With optB88-vdW, we obtain for Na4Cl3F in Pm-3m a mean atomic volume of 20.4 A^3/atom.

Calculations on PbSiGe18 in Pm with PET-MAD-S 1.6 (machine-learned potential) yield a transverse sound velocity vt of the polycrystalline aggregate of 2.509 km s⁻¹ and a θD^el of 289.0 K.

With RPBE, we obtain for a Zn-on-Cu substitution (ZnCu) (next to 2 Al and 10 Cu) in Cu-Al compound Cu5Al3 in C2/m (1 in 15) a density of states within about 0.4 eV of the Fermi energy of 0.284 states/eV per atom.

Calculations on L11 PtCu in R-3m with optB88-vdW yield a density of states within about 0.4 eV of the Fermi energy of 0.515 states/eV per atom.

Calculations on a Cl-on-O substitution (ClO) in MnP2O6 in P-31m (1 in 18) with PBEsol yield a net spin magnetic moment per cell of 14 μ_B and a largest local magnetic moment (spin contribution) of 4.489 μ_B.

Calculations on the (100) surface of PdNiGe2 (palladium nickel germanide) in Pmn2_1 (5.3 Å film) with PBE yield an electron work function of 4.36 eV.

Calculations on α-quartz SiO2 with PBEsol yield a mean atomic volume of 12.9 A^3/atom. Experimentally, it has a volume of 12.58 Å³/atom (diffraction).

Calculations on the (11-20) surface of HgZnSe2 (mercury zinc selenide) in P3m1 (4.1 Å film) with revPBE yield an ionization potential (IP) of 5.61 eV.